DFT results

compound & space group & case & functional & remark & result & lab value \\
\hline
Sc$_{3}$Ru$_{4}$Sn & Im$\bar{3}$m & spin-orbit: if heavy & derived from Eliashberg theory (on r2SCAN's linear response, with PBEsol's spin-orbit correction) & - & depairing critical current density in the clean limit 0.00 MA/cm² & - \\
ScNb$_{3}$O$_{6}$ & R$\bar{3}$ & - & PBEsol+U, on the structure from r2SCAN & - & high-frequency relative permittivity 8.96 & - \\
Mn10FeGe9N20 & I-4 & - & r2SCAN meta-GGA & - & G 66 GPa; Young's modulus 174 GPa & - \\
Ca2TiNbO6 & R-3 & - & r2SCAN+rVV10 & - & crystallographic density D$_{x}$ 4.49 g/cm3; energy relative to competing phases 28 meV per atom; cohesive energy (E$_{coh}$) 6.63 eV atom⁻¹; total DOS at the Fermi energy 0.25 per eV per atom & - \\
TiV$_{2}$C$_{3}$ & C2/m & - & r2SCAN meta-GGA & - & phonon-limited electrical resistivity at 300 K in the lowest-resistivity direction 32.83 μΩ cm & - \\
BaZn$_{2}$As$_{2}$ & P$\bar{3}$m1 & - & r2SCAN meta-GGA & - & E$_{f}$ -0.80 eV atom⁻¹ & - \\
BiCrO3 & R3c & - & r2SCAN+U & - & volume per atom 12.0 A^3/atom & BiCrO3 (C2/c): volume 11.77 Å³/atom (50 K, diffraction) \\
VS2 & I-4m2 & - & r2SCAN meta-GGA & - & G 27 GPa; Young's modulus 68 GPa & - \\
Pt2TiO6 & P42/mnm & - & r2SCAN+U & - & α$_{V}$/3 (r2SCAN+U, full QHA, 300 K) 3.3 10⁻⁶/K; degree of cancellation of the positive thermal expansivity contribution by negative-γ phonon modes at T = 300 K (Hubbard-corrected r2SCAN) 10 %; lattice heat conductivity per unit linear thermal expansivity λ$_{lat}$/α (r2SCAN+U, 300 K) 9.14 MW/m & - \\
AlHSe & P4$_{2}$/mmc & - & DD-RSH-CAM with spin-orbit coupling & - & calculated energy by which the lowest direct gap exceeds the band gap with the DD-RSH-CAM functional 0.34 eV & - \\
KZnGa$_{3}$P$_{4}$ & R3m & - & G0W0 from r2SCAN (with r2SCAN's spin-orbit coupling added) & - & calculated minimum direct band gap (G0W0+SOC) 1.27 eV & - \\
Zn2SiS2 & R3m & - & r2SCAN meta-GGA & - & E$_{f}$ -0.72 eV atom⁻¹ & - \\
Y$_{4}$RhAl$_{12}$ & Im$\bar{3}$m & - & isotropic Eliashberg theory in r2SCAN & - & isotropic Migdal–Eliashberg critical temperature 0.0 K & - \\
tetragonal silver iodide & - & - & HSE06 hybrid DFT & - & calculated direct band gap 2.33 eV & AgI (P63mc): band gap 2.8 eV \\
BiInSi$_{2}$Te$_{6}$ & R3 & temperature: 900, bands: hse06, carriers: electrons, doping: 19 & r2SCAN's bands fitted to HSE06's (with spin-orbit coupling) & - & band gap used in the calculation (HSE06 with spin-orbit coupling) 1.00 eV & - \\
FeTlO2 & Pnma, orthorhombic & - & r2SCAN+U & - & E$_{f}$ -1.33 eV atom⁻¹ & - \\
LiGaTi$_{2}$O$_{6}$ & R3 & - & r2SCAN meta-GGA & - & crystallographic density D$_{x}$ 4.50 g/cm3; energy relative to competing phases 40 meV per atom; cohesive energy (E$_{coh}$) 5.94 eV atom⁻¹ & - \\
Tl$_{2}$Ca$_{2}$O$_{5}$ & Cmcm & temperature: 300 & Boltzmann equation in the hybrid HSE06 & - & mode-averaged phonon linewidth normalized by frequency at 300 K with the HSE06 hybrid functional 9.3 % & - \\
SrOs2RhIrB4 & P2 & (10-1) surface & r2SCAN meta-GGA & - & work function 2.77 eV & - \\
SrPd2Al2 & I4/mmm & - & r2SCAN meta-GGA & - & E$_{f}$ -0.72 eV atom⁻¹ & - \\
NbRhGe & F-43m & - & HSE06 with spin-orbit coupling where it matters, over all directions & - & conduction-band effective mass 0.25 m_e & - \\
Ag$_{3}$Ir$_{5}$S$_{9}$ & R$\bar{3}$ & - & HSE06 hybrid DFT & without LO-TO splitting & highest Γ-point phonon frequency 430 cm⁻¹ & - \\
Sc$_{2}$TiN$_{3}$ & I4/mmm & double counting: following, bands: r2scan, kelvin: 600, wavelength: 633 & r2SCAN+DMFT at 600 K with no U on the anions, paramagnetic & - & lowest plasmon energy (DMFT, best-conducting or mean polarization) 1.73 eV & - \\
Pd2WO4 & C2/c & - & r2SCAN meta-GGA & - & crystallographic density D$_{x}$ 8.70 g/cm3; cohesive energy (E$_{coh}$) 5.35 eV atom⁻¹; total DOS at the Fermi energy 0.157 per eV per atom & - \\
La$_{2}$Pd$_{11}$Ga$_{3}$Th$_{4}$O$_{10}$ & Cmce & - & r2SCAN meta-GGA & - & net magnetic moment μ 0.00 μB per atom & - \\
Ge$_{4}$Te$_{3}$Se & R3m & - & r2SCAN+rVV10 & - & volume per atom 26.1 A^3/atom & - \\
Tl$_{2}$SiTe$_{4}$ & P2$_{1}$/c & - & r2SCAN+rVV10 & - & volume per atom 34.0 A^3/atom & - \\
Cd$_{2}$Sn$_{2}$GeTe$_{3}$Se$_{2}$ & R3m & - & r2SCANh & - & calculated direct band gap 1.33 eV; calculated energy gap including spin-orbit interaction 1.12 eV; crystallographic density D$_{x}$ 5.86 g/cm3; energy relative to competing phases 46 meV per atom & - \\
NaLuF4 & P3 & - & HSE06 hybrid DFT & - & calculated bandgap energy 9.73 eV & - \\
Ag2PdO3 & C2/m & - & r2SCAN meta-GGA & - & crystallographic density D$_{x}$ 7.85 g/cm3; energy relative to competing phases 9 meV per atom; cohesive energy (E$_{coh}$) 3.38 eV atom⁻¹ & - \\
Mg$_{2}$CdO$_{3}$ & P$\bar{3}$m1 & - & r2SCAN meta-GGA & - & largest eigenvalue of κ$_{lat}$ (r2SCAN, phonon BTE, T = 300 K) 11.65 W/(m·K) & - \\
ZnSn2O3 & Cmc21 & - & HSE06 hybrid DFT & - & calculated bandgap energy 2.83 eV & - \\